{"formula": "monoclinic GaTaO4(100) surface", "sg": "C2/m", "case": "6.0 Å film", "experimental value": "bulk GaTaO4 (P2/c): band gap 4.61 eV (powder, diffuse reflectance)", "xc": "HSE03", "theoretical energy band gap [eV]": 2.83}
{"formula": "MgPt2Al", "sg": "I4/mmm", "case": "(100) surface, 10.2 Å film", "xc": "HSE06 hybrid DFT", "theoretical energy band gap [eV]": 0.00}
{"formula": "tetragonal Sc5CN4(001) surface", "sg": "I4/m", "case": "9.0 Å film", "xc": "TM", "theoretical energy band gap [eV]": 0.00}
{"formula": "monoclinic Co2Ge3O8(100) surface", "sg": "C2/m", "case": "4.8 Å film", "xc": "HISS", "theoretical energy band gap [eV]": 4.83}
{"formula": "tetragonal K5HBr4(110) surface", "sg": "I4/mmm", "case": "13.0 Å film", "xc": "DFT (PBEsol)", "theoretical energy band gap [eV]": 3.05}
{"formula": "orthorhombic EuAuZn2Ge", "sg": "Fmm2", "xc": "HSE06 hybrid DFT", "theoretical energy band gap [eV]": 0.00}
{"formula": "monoclinic Pb3SnS2Se2", "sg": "C2/m", "xc": "HSE06 hybrid DFT", "theoretical energy band gap [eV]": 0.50}
{"formula": "hexagonal Y3PdAl3Si2", "sg": "P-62m", "xc": "mBEEF", "theoretical energy band gap [eV]": 0.00}
{"formula": "tetragonal Rb2TeCl6", "sg": "I4/m", "experimental value": "Rb2TeCl6 (Fm-3m): optical gap 2.38 eV (300 K, diffuse reflectance)", "xc": "HSE06 hybrid DFT", "theoretical energy band gap [eV]": 3.54}
{"formula": "trigonal SnHgS2(11-20) surface", "sg": "P-3m1", "case": "9.1 Å film", "xc": "r2SCAN meta-GGA", "theoretical energy band gap [eV]": 0.68}
{"formula": "cubic TaRuCoZn", "sg": "F-43m", "xc": "HSE06 hybrid DFT", "remark": "doubtful", "theoretical energy band gap [eV]": 0.24}
{"formula": "tetragonal Hf2Ni", "sg": "I4/mcm", "experimental value": "band gap 0 eV (C16, a metal, no gap)", "xc": "r2SCAN meta-GGA", "theoretical energy band gap [eV]": 0.00}
{"formula": "Mg2Ir3Sb", "case": "slab model of the (10-10) surface, about 8 Å thick (on the ordered crystal's own axes), with Zn for the outermost Mg", "xc": "HSEsol", "theoretical energy band gap [eV]": 0.00}
{"formula": "monoclinic Ba3Hf3As5P", "sg": "Cm", "xc": "HISS", "theoretical energy band gap [eV]": 0.00}
{"formula": "Pt7Ag6", "sg": "R-3m", "case": "(10-11) surface, 13.5 Å film", "xc": "r2SCAN meta-GGA", "theoretical energy band gap [eV]": 0.00}
{"formula": "rhombohedral CuGaSn(11-20) surface", "sg": "R-3m", "case": "10.7 Å film", "xc": "HSE06 hybrid DFT", "theoretical energy band gap [eV]": 0.00}